Calculations on tetragonal HfZr3Zn2 (No. 99) (in the HfZr3Au2 lattice) with DFT (PBEsol) yield a ρλ figure of merit for c-axis transport of 18.07 10⁻¹⁶ Ω m².
Calculations on monoclinic PbSnSSe (No. 10) (uniaxial strain ε = -1% along [100]) with B3LYP yield a calculated band-gap energy of 0.3 eV.
With r2SCAN meta-GGA, we obtain for monoclinic K2PtSeS (No. 15) a static relative permittivity of 9.
With PET-OMat-S (machine-learned potential), we obtain for tetragonal HfZr2Cu (No. 123) a Voigt–Reuss–Hill shear modulus of 49.93 GPa, an E_Hill of 129.2 GPa, an elastic constant C11 of 170.8 GPa, an elastic constant C12 of 64.90 GPa, an elastic constant C13 of 81.81 GPa and an elastic constant C33 of 142.9 GPa.
With HSE06 hybrid DFT, we obtain for orthorhombic Mo4Pt3Ir (No. 35) a calculated band-gap energy of 0.0 eV.
Calculations on hexagonal diamond Si with HLE17 yield a calculated band-gap energy of 1.5 eV. Experimentally, Si (P63/mmc) has a band gap of 1.2 eV (4-layer polytype, optical transmission).
Calculations on tetragonal MgFePt2 (No. 123) with revTPSS yield a magnetic moment of 0.9 Bohr magnetons per atom.
With SevenNet-l3i5 (machine-learned potential), we obtain for ScLu3Zr2 (P-62m) a lowest q = 0 optical phonon frequency ν_opt (minus sign if imaginary) of 49.12 cm^-1.
Calculations on monoclinic InGa3P2Sb2 (No. 6) (uniaxial strain ε = -1.5% along [100]) with HSEsol yield a strain-induced change in total energy of 2.379 meV/atom and a σ (uniaxial, tension positive) of -2.028 GPa.
Calculations on rhombohedral Pb3SnO6 (No. 148) (pressure: 1.5 GPa) with DFT-LDA (remark: without LO-TO splitting) yield a maximum zone-center phonon frequency (no LO-TO splitting) of 661 cm^-1.
Calculations on rhombohedral Sr2CuGa (No. 160) with MACE-MPA-0 (machine-learned potential) yield an elastic constant C44 of 6.99 GPa, a ν_VRH of 0.280, a longitudinal wave velocity of the polycrystalline aggregate of 2.894 km/s, a transverse sound velocity v_t of the polycrystalline aggregate of 1.600 km/s and a θ_D^el of 164.2 K.
Calculations on LaCuTe2 (Pmma) with MS0 yield an E_form of -0.9 eV per atom.
With r2SCAN meta-GGA, we obtain for tetragonal SrZrPd2 (No. 123) (-1.5% (001) biaxial strain) (remark: doubtful: the k-mesh, or the interpolation on it, may be too coarse) a unit-cell parameter c of 7.518 Å, a mass density of 7.486 g/cm³ and a strain component in the direction normal to (001) of 1.317 %.
Calculations on orthorhombic HfTiO4 (No. 31) (in the HfZrO4 lattice) with HSEsol yield a calculated band-gap energy of 2.7 eV. Measurements on HfTiO4 (orthorhombic, Pbcn) find an optical gap of 3.42 eV (nanostructure, nanocrystalline sputtered film, allowed indirect transition, optical transmission).
Calculations on MoZnAl2 (I-4m2) with LAK yield a volume per atom of 15 Å³/atom.
With rev-vdW-DF2, we obtain for WMoSi2C4 (P3m1) (remark: doubtful: it includes the strain energy of another functional's geometry) an E_form of 0.2 eV per atom.
With HSE06 hybrid DFT, we obtain for cubic Ba2AlTaO6 (No. 225) (uniaxial strain ε = +1% along [001]) a calculated band-gap energy of 4.7 eV.
With HISS, we obtain for orthorhombic BaAlGaPo4 (No. 23) (remark: without LO-TO splitting) a maximum zone-center phonon frequency (no LO-TO splitting) of 302 cm^-1.
With DFT (PBEsol), we obtain for tetragonal ScAsO4 (No. 88) (remark: doubtful) a directionally averaged hole effective mass (harmonic mean) of 1.572 m0.
With DD-r2SCANH+SOC, we obtain for tetragonal Fr2KBiH2F4 (No. 139) a calculated band-gap energy of 4.3 eV.
Calculations on monoclinic Ba2Rh2Si3Ge3 (No. 5) (uniaxial strain ε = -0.75% along [001]) with BEEF-vdW yield a volume per atom of 21 Å³/atom.
With PET-MAD-S 1.6+D3(BJ) (machine-learned potential), we obtain for rhombohedral NaBiSeTe (No. 160) an E_form of -0.8 eV per atom.
Calculations on CaLa2CSn (P4/mmm) with HISS yield a DOS near E_F (about ±0.4 eV) of 0.137 states/eV per atom.
Calculations on orthorhombic Zn3Se2Te (No. 44) with DFT-LDA yield an E_form of -0.6 eV per atom.
With r2SCAN+rVV10, we obtain for trigonal Bi4P2S3 (No. 164) a volume per atom of 26 Å³/atom.
Calculations on rock salt GaTe (No. 225) (sheared by +2.25% between the [001] and [110] axes) with r2SCAN meta-GGA yield a DOS near E_F (about ±0.2 eV) of 0.397 states/eV per atom, a ⟨v_F⟩ of 11.32 10⁵ m/s, a strain-induced change in total energy of 0.753 meV/atom and a shear stress of 0.515 GPa.
With PET-MAD-S 1.6 (machine-learned potential), we obtain for hexagonal HfZr3Nb2N6 (No. 187) a Voigt–Reuss–Hill shear modulus of 174.7 GPa, an E_Hill of 422.5 GPa, an elastic constant C11 of 489.1 GPa, an elastic constant C12 of 137.6 GPa, an elastic constant C13 of 97.02 GPa and an elastic constant C33 of 539.6 GPa.
Calculations on trigonal EuMn2P2 (No. 164) (in the EuMn2As2 lattice) with DFT (PBEsol) yield a mean nearest-neighbor separation of 2.423 Å and an average distance from the P site to its 4 nearest neighbors of 2.334 Å.
With HSE06+D3(BJ), we obtain for monoclinic HfPtS3Se (No. 8) an E_form of -1.2 eV per atom.
With DFT (PBEsol), we obtain for monoclinic ScBi3As4O16 (No. 3) a bulk modulus of 127 GPa.
Calculations on Ge3Si2C (P3m1) (+0.5% biaxial strain in the (10-10) plane) with SG4 yield a DOS near E_F (about ±0.2 eV) of 0.112 states/eV per atom, a strain-induced change in total energy of 0.512 meV/atom and an average in-plane normal stress (+ tensile, − compressive) of 0.968 GPa.
Calculations on Cs4SSe (R-3m) with HSE06 hybrid DFT yield a calculated band-gap energy of 2.7 eV.